Task: estimate the PBEsol result for Mg2CdHgZnTe5 (Cm).
Answer: ΔE_f -0.50 eV/atom

Q: What does HSE06 give for cubic double perovskite AlNbO6Sr2 (+3% uniaxial strain parallel to [111])?
A: The calculated band gap is 4.38 eV.

Task: estimate the HSE06+BSE result for GeSiO4 (Cmmm) (-1% biaxial strain in the (001) plane).
Answer: real part of the complex refractive index at 589 nm with excitonic effects 1.923

Experimentally, unstrained BaO (Fm-3m) has a highest zone-centre phonon of 146 cm⁻¹ (infrared TO mode).
Q: What does AM05 give for NiAs-type BaO (P6_3/mmc, no. 194) ((10-10) plane strained biaxially by +2%) (remark: without LO-TO splitting)?
A: The maximum zone-center phonon frequency (no LO-TO splitting) is 413 cm⁻¹.